At the DFT (r2SCAN) level, Rh₇Nb (space group #225) shows a shear modulus of 154 GPa and a Young's modulus of 389 GPa.

At the DFT (r2SCAN) level, the (010) surface of TiZr₂N₂ (space group #12) shows a surface energy of 1.69 J/m2.

At the r²SCAN+rVV10 level, LaNiAs (space group P63/mmc) shows a bulk modulus of 107 GPa.

According to DFT (r2SCAN), ZnAg₃Mg₄ (space group #166) has a density of 5.65 g/cm³, an energy above competing phases of 16 meV/atom, a cohesive energy of 2.29 eV/atom and a states at Fermi level of 0.26 per eV per atom.

At the RPBE level, the (101̄0) surface of Ta₅Si₃N (space group #193) (slab: large) shows an adsorption energy of OH by RPBE of -1.35 eV.

According to r²SCAN+rVV10, HgMg₂Te₃ (space group #9) has a density of 5.17 g/cm³, an energy above competing phases of 12 meV/atom and a cohesive energy of 2.71 eV/atom.

At the DFT (r2SCAN) level, the (101̄4) surface of InBiS₂ (space group #166) shows a surface energy of 0.22 J/m2.

According to r²SCAN+D4, Bi2GeSe4 (space group R3m) has a magnetic moment of 0.00 μB/atom.

According to PBE0, SnPb₈Ge₇F₄₈ (space group #2) has a magnetic moment of 0.00 μB/atom.

At the DFT (r2SCAN) level, CaPtCu4 (space group Cmmm) shows a bulk modulus of 122 GPa.

According to r²SCANh, Ga₂GeS (space group #122) has a formation energy of -0.39 eV/atom.

At the r²SCAN+rVV10 level, Sr2MnAs2 (space group Cmc21) shows a formation energy of -1.16 eV/atom.

According to r²SCAN0, Rb16Hg7PdF32 (space group P4/mmm) (remark: the magnetic order is undecided) has a magnetic moment of 0.04 μB/atom.

According to r²SCAN+rVV10, Ga₂Cd₃Te₆ (space group #5) has a bulk modulus of 35 GPa.

At the DFT (r2SCAN) level, Pd₃LaSi₂ (space group #12) shows a volume of 17.7 Å³/atom.

According to RPBE, the (111) surface of AuCu3-type UGe₃ has an adsorption energy of H by RPBE of 0.56 eV, an adsorption energy of CH3 by RPBE of 0.97 eV and an adsorption energy of H less that of CH3 by RPBE of -0.42 eV.

At the DFT (r2SCAN) level, UAgF₆ (space group #132) (remark: the magnetic order is undecided) shows a largest atomic moment of 0.89 μB, a magnetisation of 0.00 T and a lead of parallel spins over the best other order of 0.0 meV per magnetic atom.

At the DFT (r2SCAN) level, the (03-2) surface of Zr15MoO32 (space group P1) shows a surface energy of 1.28 J/m2.

According to DFT (r2SCAN), ScKS₂ (space group #166) has a volume of 23.0 Å³/atom. When it is measured, the volume is 22.76 Å³/atom (292 K, diffraction).

At the BEEF-vdW, on RPBE's structures level, the (010) surface of In₃HfMg₂ (space group #65) shows an adsorption energy of H by BEEF-vdW of 0.06 eV.

According to DFT (r2SCAN), the (0001) surface of Al₃BC₃ (space group #185) (remark: may be polar) has a surface energy of 2.15 J/m2.

According to RPBE, Sn₃Ru₂ (space group #121) (face: (0 0 1)) (remark: on (001)) has a potential of zero charge in RPBE of -0.70 V and a double layer's capacitance in RPBE of 21.3 μF/cm².

According to r²SCAN+rVV10, TaSe₄ (space group #124) has a density of 7.37 g/cm³, an energy above competing phases of 41 meV/atom, a cohesive energy of 4.40 eV/atom and a states at Fermi level of 0.23 per eV per atom.

According to r²SCAN+U, MoYF₆ (space group #148) has a density of 3.47 g/cm³ and an energy above competing phases of 53 meV/atom.

According to RPBE, the (001) surface of Zn2GeAs4 (space group Pnma) (remark: on (001), C nearest to Zn, O to As and Zn) has an energy of CO2's fragments side by side in RPBE of 1.57 eV.

According to DFT (r2SCAN), MgNi5As2 (space group Immm) has a surface energy of the lowest termination of the easiest face of 1.08 J/m².

According to HSEsol, Ag24FeSb7O32 (space group P1) has a calculated band gap of 1.25 eV.

According to r²SCAN+rVV10, half-Heusler BiNiY has a volume of 22.1 Å³/atom.

According to r²SCAN+D4, GaGeSe (space group #166) has a bulk modulus of 37 GPa.

At the hybrid DFT (HSE06) level, Ca16Bi31ScO64 (space group Cm) shows a calculated band gap of 2.89 eV.

According to DFT (r2SCAN), perovskite InBiO₃ (space group #33) has a shear modulus of 48 GPa and a Young's modulus of 125 GPa.

At the DFT (r2SCAN) level, ScRuGa3 (space group Pm-3m) shows a density of 7.36 g/cm³, an energy above competing phases of -29 meV/atom, a cohesive energy of 4.38 eV/atom and a states at Fermi level of 0.26 per eV per atom.